Simulation summary

[r2SCAN] monoclinic V8GaC4 (C2/m, no. 12): bulk modulus = 216 GPa
[r2SCAN] trigonal YMnScAlO6 (P31m, no. 157): bulk modulus = 187 GPa
[r2SCAN] monoclinic TiWO4 (P21, no. 4): bulk modulus = 230 GPa
[r2SCAN] rhombohedral SrMnF6 (R-3, no. 148): bulk modulus = 55 GPa
[PBEsol] rhombohedral CoPd3S (R-3c, no. 167): bulk modulus = 189 GPa
[r2SCAN] orthorhombic Na2MgMoO4 (Pmn21, no. 31): bulk modulus = 86 GPa
[r2SCAN] orthorhombic HfZr2Ta2Al2Si (Cmcm, no. 63): bulk modulus = 147 GPa
[r2SCAN+U] trigonal Cu5FeRh6O13 (P3m1, no. 156): bulk modulus = 190 GPa
[r2SCAN] cubic HfRu3 (Pm-3m, no. 221): bulk modulus = 251 GPa
[r2SCAN+U] hexagonal iron(III) fluoride (FeF3) (P63/mmc, no. 194): bulk modulus = 52 GPa [experiment: FeF3 (R-3c): bulk modulus 12 GPa (powder, high-pressure energy-dispersive X-ray diffraction)]
[r2SCAN] β-Si3N4 (P63/m): bulk modulus = 255 GPa [experiment: bulk modulus 220 GPa (β, ceramic, isotropic polycrystal)]
[r2SCAN] tetragonal Fe2IrB2 (P4/mbm, no. 127): bulk modulus = 233 GPa
[r2SCAN] Hf2TiNi9 (R-3m): bulk modulus = 204 GPa
[r2SCAN] hexagonal CaMnSn (P-62m, no. 189): bulk modulus = 51 GPa
[r2SCAN+rVV10] orthorhombic ordered Ba0.5Sr0.5AuAs (Pmma, no. 51): bulk modulus = 63 GPa
[r2SCAN+rVV10] tetragonal Pd2PtHg5Te (P-4m2, no. 115): bulk modulus = 94 GPa